DFT results

## potassium lanthanum chloride (KLaCl4) (space group P4/mmm), on the lattice of KLaBr4
RS-DDH results
calculated E_gap: 6.9 eV

## Co-Ag-Ru compound Co4AgRu5 (space group P4/mmm), on the lattice of Co4AgAl5
HSE06 results
N(E) within ~0.2 eV of EF: 0.422 states/eV per atom
near-EF spin polarization: -53.53 %
largest on-site spin moment: 2.368 Bohr magnetons

## Na2PbGe2Te4 (space group C2/m)
SevenNet-0 (machine-learned potential) results
mean atomic volume: 30 Å3/atom

## molybdenum vanadium sulfide (Mo3VS8) (space group Pmm2)
vdW-DF2 results
calculated E_gap: 0.0 eV

## C10H24P2O4 (space group C2/m), at 2 GPa
r2SCAN+D3(BJ) results
remark: doubtful
cell length c: 7.943 Å

## Ag2CdGeTe3S (space group P1), P1 order with 50% unlike pairs
PBEsol results
mean atomic volume: 29 Å3/atom

## RuAl2 (space group Fddd), +2.4% uniaxial strain along [010]
HSE06 results
calculated E_gap: 0.6 eV
experiment: unstrained RuAl2 (Fddd): band gap = 0.3 eV (polycrystal, 95% dense, Arrhenius fit of resistivity above 500 K)

## niobyl arsenate (NbAsO5) (space group P4/nmm)
PET-MAD-S 1.6 (machine-learned potential) results
c44: 44.84 GPa
isotropic Poisson ratio (VRH): 0.262
polycrystalline longitudinal sound velocity: 6.082 km s⁻¹
transverse wave speed cT in a polycrystalline solid: 3.455 km s⁻¹
θD from the mean sound velocity: 485.8 K

## Hf5C4O (space group R-3m), on the lattice of Ti5C4O
PBEsol results
c33: 758.0 GPa
c44: 366.2 GPa
isotropic Poisson ratio (VRH): 0.276
polycrystalline longitudinal sound velocity: 7.424 km s⁻¹
transverse wave speed cT in a polycrystalline solid: 4.130 km s⁻¹
θD from the mean sound velocity: 638.4 K

## nickel germanide (Ni7Ge) (space group Fm-3m)
WC results
magnetic moment per atom: 0.3 μB per atom

## Hf-Nb-In compound HfNb3In2 (space group P1), -1% biaxial strain in the (001) plane
PBEsol results
mean atomic volume: 19 Å3/atom

## NiPtPdCu (space group F-43m)
HSE06 results
N(E) within ~0.2 eV of EF: 0.621 states/eV per atom
near-EF spin polarization: -76.01 %
largest on-site spin moment: 1.331 Bohr magnetons

## dolomite-type MgCdC2O6 (space group R-3), -3% uniaxial strain along [11-20]
PBEsol results
elastic strain energy: 4.916 meV per atom
longitudinal stress in uniaxial tension (+) or compression (−): -4.898 GPa

## In3Na2TiO6 (space group C2/m)
EV93 results
largest on-site spin moment: 0.603 Bohr magnetons

## rock-salt mercury monoxide (space group Fm-3m), started as rocksalt
MS-PBEl results
optical reflectance for 589 nm light: 29.89 %
n at 589 nm: 2.812
589 nm extinction coefficient: 1.230
n at 193 nm: 1.166
193 nm extinction coefficient: 1.363
experiment: HgO (yellow, Pnma): refractive index = 2.37

## Ge3Bi6SbAs2 (space group C2/m)
r2SCAN results
calculated E_gap: 0.0 eV